First-principles data

CdSiO3 (cadmium metasilicate) [Pnma]
functional: r2SCAN
calculated min. direct gap: 3.290 eV
lab value: CdSiO3 (P21/c): band gap = 5.1 eV (powder, 10 K, synchrotron UV-VUV luminescence excitation edge)

Ti4Co3IrSb4 [P-43m]
functional: RS-DDH
calculated min. direct gap: 0.984 eV
median optical transition energy: 3.205 eV

GaB2As3 [P63mc], +1% biaxial strain in the (0001) plane
functional: HSE06
calculated min. direct gap: 0.846 eV

As2LaLi3 [P-3m1]
functional: evGW0@r2SCAN
calculated min. direct gap: 1.504 eV

Na2TlNbO4 [I-42m]
functional: PBEsol
calculated min. direct gap: 3.533 eV

S (sulphur) [C2/c], biaxial ε∥ = -1.5%, (100) plane
functional: MS0
calculated min. direct gap: 2.987 eV

Al3Cd2GaS8 [C2]
functional: HSE06
calculated min. direct gap: 3.845 eV
hole conductivity effective mass (directional harmonic mean): 0.841 m0

CdF6Li2Mg [P4/mmm]
functional: HSE06@PBE
calculated min. direct gap: 7.123 eV

Ba2CuAgSb2 [P-6m2]
functional: r2SCAN
calculated min. direct gap: 0.644 eV

XeF2 (xenon difluoride) [I4/mmm]
functional: DD-PBE0
calculated min. direct gap: 7.278 eV

C13H10N4O5 [C2], at 1.5 GPa
functional: HSE06+D3(BJ)
calculated min. direct gap: 2.813 eV

Hf2O6SnZn [R3]
functional: HSE06
calculated min. direct gap: 4.428 eV
median optical transition energy: 8.733 eV